When MoNbS4 (space group Pmma) is calculated with GFN1-xTB (tight binding), the volume is 16.9 Å³/atom.

When GaAlN2 (space group Cm) (-2.4% biaxial strain in the (001) plane) is calculated with DFT-PBEsol, the volume is 10.6 Å³/atom.

We ran MACE-MPA-0 (machine-learned potential) on RhSn2 (space group Pnma) and found that its volume is 20.5 Å³/atom. When RhSn2 (I4/mcm) is measured, the volume is 19.37 Å³/atom (diffraction).

When Li8SnPbO8 (space group Amm2) is calculated with DFT-r2SCAN, the volume is 10.6 Å³/atom.